vdW-DF-cx gives orthorhombic LaTaN2O in Fmmm, #69 (+3% uniaxial strain along [100]) a theoretical band gap of 0.51 eV. In the lab, unstrained LaTaN2O (C2/m) shows a band gap of 1.99 eV (powder, diffuse reflectance).
rVV10 gives monoclinic Hf6C3N in C2, #5 a theoretical band gap of 0.00 eV.
HSE gives Ni3N2 in R-3c a theoretical band gap of 0.00 eV.
HSE gives hexagonal Mg3Y3AgCuZn in P-6, #174 a theoretical band gap of 0.00 eV.